{"formula": "Ga3Al2P4As", "sg": "No. 160", "xc": "optPBE-vdW", "theoretical smallest direct gap [eV]": 1.252}
{"formula": "EuGe3", "sg": "P63/mmc", "xc": "r2SCAN meta-GGA", "net moment [μB per atom]": 1.7}
{"formula": "Hf4Ti2SiGe3", "sg": "No. 38", "case": "under uniaxial strain of -1.2% in the [100] direction", "xc": "BLYP", "density of states within about 0.2 eV of the Fermi level [states/eV per atom]": 0.902}
{"formula": "magnesium titanium trioxide (MgTiO3)", "sg": "No. 99", "xc": "DFT-LDA", "volume [Å³ per atom]": 12, "experiment": "MgTiO3 (R-3): volume = 10.25 Å³/atom (diffraction)"}
{"formula": "CsRbIrCl4Br2", "sg": "I-4m2", "case": "+2.4% biaxial strain in the (001) plane", "xc": "MACE-MPA-0 (machine-learned potential)", "energy relative to the unstrained cell [meV/atom]": 1.986, "mean in-plane stress, positive in tension [GPa]": 0.385}
{"formula": "C6H10BrNPbS2", "sg": "No. 2", "xc": "rVV10", "bulk modulus [GPa]": 14}
{"formula": "BaLaFeSbO6", "sg": "No. 8", "xc": "PBEsol+DMFT", "theoretical band gap [eV]": 1.5}
{"formula": "Ge2ZnO2Cl2", "sg": "No. 12", "xc": "r2SCAN+rVV10", "volume [Å³ per atom]": 17}
{"formula": "TaW3S5Se3", "sg": "No. 8", "xc": "r2SCAN+D3(BJ)", "volume [Å³ per atom]": 19}
{"formula": "K2Ga3", "sg": "No. 139", "xc": "HISS+SOC", "volume [Å³ per atom]": 28}
{"formula": "C10H6Ga2F4N4", "sg": "No. 12", "xc": "DFT-LDA", "remark": "doubtful: it includes the strain energy of another functional's geometry", "energy of formation [eV per atom]": -0.4}
{"formula": "fluorite-type silicon(IV) oxide", "xc": "r2SCAN+D3(BJ)", "energy of formation [eV per atom]": -1.8, "experiment": "SiO2 (α-quartz): formation enthalpy = -910.7 kJ/mol (298 K, assessed for consistency with phase equilibria)"}
{"formula": "Zn2SSe", "sg": "Cm", "case": "Cm order with 61% unlike pairs", "xc": "DFT (PBEsol)", "energy relative to the Cm order with 44% unlike pairs [meV/atom]": -3.139}
{"formula": "C18H14O2Se2", "sg": "No. 2", "case": "+3% (001) biaxial strain", "xc": "r2SCAN+D4", "remark": "doubtful", "mean electron mass [electron masses]": 1.01}
{"formula": "Rb2HgF6", "sg": "No. 225", "xc": "PET-MAD-S 1.6 (machine-learned potential)", "energy of formation [eV per atom]": -2.0}
{"formula": "AlInTe3", "sg": "No. 160", "xc": "TASK", "hole mass (harmonic mean over directions) [m_e]": 0.423}